Crystal & Space group & System & Functional & Remark & Result & lab value \\
\hline
TaSi3C4 & P3m1 & (11-20) surface, 7.8 Å film & GGA-PBEsol & - & surface energy 2.39 J m-2 & - \\
molybdenum ditelluride (MoTe2) & - & isolated sheet & revPBE & - & density of states within about 0.4 eV of the Fermi energy 0.290 states/eV per atom & - \\
YAgF4(11-20) surface & R-3m & t_film = 4.0 Å & GGA-PBE & - & ionization potential 6.68 eV & - \\
Sb4S3Te3 & - & point defect Bi_Te (site 1 of 3) in a sheet, 1-in-6 replacement & GGA-PBEsol & doubtful & electron work function 5.58 eV & - \\
rhombohedral antimony selenide & - & isolated sheet, 1 ML & HSE & - & ionization potential 5.73 eV & Sb2Se3 (orthorhombic, Pbnm setting, Pnma): ionisation energy 5.13 eV ((100) face, XPS valence band edge and secondary electron cut-off) \\
Sn3S4Se2 & Cm & - & PET-OMat-S+D3(BJ) (machine-learned potential) & - & lowest Γ-point phonon frequency excluding acoustic modes (imaginary reported as negative) 56.89 cm^-1 & - \\
AlB2-type yttrium disilicide & - & point defect Va_Si^{0}, simulation box of 24 atoms & GGA-PBEsol & - & average outward displacement of the defect's nearest neighbors -0.172 Å; maximum atomic displacement in the host lattice 0.172 Å & - \\
MgZnO2(11-20) surface & P3m1 & t_film = 9.9 Å & r2SCAN+rVV10 & - & calculated Eg 2.47 eV & Mg0.5Zn0.5O (alloy): band gap 4.5 eV (film) \\
2H-gallium arsenide(10-10) surface & - & t_film = 10.4 Å & PBE+D3(BJ) & - & calculated Eg 1.00 eV & bulk GaAs (phase not stated): band gap 1.4 eV (cesiated surface) \\
Pt2GeSi & P21/c & - & PET-OMAD-S (machine-learned potential) & without LO-TO splitting & maximum zone-center phonon frequency (no LO-TO splitting) 385 cm^-1 & - \\
InBP2 & R3m & (11-20) surface, 5.4 Å film & r2SCAN+rVV10 & - & ionization potential 4.33 eV & - \\
WC-type NbN & P-6m2 & (11-20) surface, 8.8 Å film & PW91 & doubtful: it includes the strain energy of another functional's geometry & surface energy 3.05 J m-2 & - \\